First-principles data

crystal	space group	system	theory	remark	result	observed
LiNbIrAl	P-42m	-	WC	doubtful: it includes the strain energy of another functional's geometry	energy difference ΔE with respect to the F-43m ordered configuration 128.2 meV/atom	-
Ti2Si5C7	R3m	ε_biax = -2.25% in the (0001) plane	GW (G₀W₀@PBE)	-	calculated electronic band gap 1.81 eV	-
Mn2CoAl intermetallic	F-43m	ε_biax = -0.75% in the (110) plane	hybrid DFT (HSE06)	-	highest spin magnetic moment among all atomic sites 3.734 μ_B	-
face-centered cubic platinum	-	-	DFT (r2SCAN)	-	calculated electronic band gap 0.00 eV	band gap 0 eV (a metal, no gap)